DFT results

crystal	space group	system	expt.	functional	remark	result
K2Si2O5	I41/a	-	-	PBE+D3(BJ)	doubtful	directionally averaged hole effective mass (harmonic mean) 5.625 m₀
MgGeN2	P3m1	shear strain of +2.25% between the [1-100] and [0001] directions	MgGeN2 (Pna21): band gap 4.28 eV (film, optical transmittance)	PBE	doubtful: the gap is so narrow that the bands may be crossed or inverted	calculated E_gap 0.09 eV
PtNi2GeSi2	Pmm2	at 4 GPa	-	LDA	-	calculated E_gap 0.00 eV
hexagonal close-packed Y	-	-	volume 33.18 Å³/atom (diffraction)	PBE	-	atomic volume 33.0 Å^3/atom
Sc2F3Cl3	P-6m2	on the lattice of Lu2F3Cl3	-	HSE06	-	calculated minimum direct band gap 3.586 eV
GeSnCSe	R3m	at 2 gigapascals	-	PBE	-	atomic volume 19.1 Å^3/atom
GaAlPN	Pm	-	-	PBEsol	-	mean N-site bond distance (CN = 4) 1.982 Å
AlGaO3	R3m	-3% [1-100] uniaxial strain, lateral dimensions fixed	AlGaO3 (alloy, R-3c): band gap 6.45 eV (film, XPS energy-loss onset)	HSE06@PBE	-	calculated E_gap 3.83 eV
VCdSrO4	I4mm	-	-	PBE	-	atomic volume 12.7 Å^3/atom
monoclinic Ag2Te	-	under biaxial strain of -1.5% in the (001) plane	-	SevenNet-l3i5 (machine-learned potential)	-	E_strained − E_unstrained 2.098 meV atom⁻¹; average in-plane normal stress (+ tensile, − compressive) -0.949 GPa
NiTi2VSi4	Pm	-	-	PBE	-	ρ 4.734 g/cc; average nearest-neighbor distance 2.405 Å; lattice constant a 4.851 Å; unit-cell edge length b 3.763 Å; c 6.191 Å; lattice angle β of the conventional cell 99.58 °
Ti	Fm-3m	-	Ti (α (hcp), P63/mmc): bulk modulus 108.4 GPa (293 K)	revPBE	-	bulk modulus B0 103 GPa
Ti2S3Se	-	sheet	-	PBEsol	-	average nearest-neighbor distance 2.407 Å; geometric thickness (center to center of the outermost atoms) 3.143 Å; lattice constant a 3.322 Å; unit-cell edge length b 5.756 Å; mean Ti-site bond distance (CN = 10) 2.799 Å
ordered In0.875Al0.125P0.25As0.75	Pm	at 2 gigapascals	-	HSE03	-	calculated E_gap 0.72 eV
ordered Ge0.25Si0.75O2	P3	-	-	HSE06	-	calculated minimum direct band gap 6.774 eV
beta-FeSO4	-	-	volume 11.81 Å³/atom (293 K, diffraction)	MACE-MPA-0 (machine-learned potential)	-	atomic volume 12.5 Å^3/atom
ordered Ba0.5Sr0.5As2O6	P2/m	-	-	MACE-MPA-0 (machine-learned potential)	-	ΔHf -1.92 eV atom⁻¹
AlMn3B	Pm-3m	at 10 gigapascals	-	LDA	-	atomic volume 10.5 Å^3/atom
Nb2Se5	Pmmn	-	-	PBEsol	-	N(E) within ~0.4 eV of EF 0.335 states/eV per atom; VRH shear modulus G 5.58 GPa; E_Hill 15.70 GPa; Hill-averaged Poisson ratio 0.406; polycrystalline longitudinal sound velocity 2.731 km/s; S-wave velocity of the polycrystalline material 1.087 km/s
LaOH	Fddd	at 6 gigapascals	-	r²SCAN+SOC	-	effective mass of electrons 0.54 m₀
CuCsCl2	Cmcm	-	-	LDA	-	effective mass of electrons 0.33 m₀
ordered In0.75Ga0.25Te	I422	at 0.5 gigapascals	-	PBE	-	atomic volume 31.3 Å^3/atom
face-centered cubic Pt	-	-	volume 15.08 Å³/atom (diffraction)	SCAN	-	atomic volume 14.9 Å^3/atom
Fe3Co3Zn2C2	P4mm	-2% biaxial strain in the (001) plane	-	PBEsol	-	N(E) within ~0.2 eV of EF 0.708 states/eV per atom; spin polarisation near the Fermi level -67.08 %; largest local magnetic moment (spin contribution) 1.445 Bohr magnetons; E_strained − E_unstrained 14.54 meV atom⁻¹; average in-plane normal stress (+ tensile, − compressive) -12.12 GPa
Re2Se3S	-	sheet, -1.5% biaxial strain in its plane	-	PBEsol	doubtful	ionization potential (IP) 5.16 eV
Au5HCl4	I4/mmm	at 4.5 GPa	-	r²SCAN+D3(BJ)	-	atomic volume 20.4 Å^3/atom
ScCuF4	Cmmm	at 1 gigapascals	-	CHGNet 0.3.0 (machine-learned potential)	-	atomic volume 13.7 Å^3/atom
MnI2	C2/m	+3.6% strain applied along the [010] axis	-	mBJ	doubtful	effective mass of electrons 1.67 m₀
Pb3Ru4Si	R3	-	-	PET-MAD-S 1.6 (machine-learned potential)	-	single-crystal elastic constant C44 32.66 GPa
MoReO6	P4/mmm	under biaxial strain of +1% in the (001) plane	-	LDA	doubtful	minimum first-shell distance around Re 1.865 Å; maximum first-shell Re–neighbour separation r_max 1.867 Å
hexagonal-diamond Ge	P63/mmc	shear strain of +4.5% between the [1-100] and [0001] directions	unstrained Ge (4-layer polytype, P63/mmc): highest zone-centre phonon 299 cm⁻¹ (powder, Raman)	PBE	without LO-TO splitting	top zone-centre optical mode 282 cm^-1
LiZrNbAu	Pmm2	-	-	LDA	-	N(E) within ~0.2 eV of EF 0.797 states/eV per atom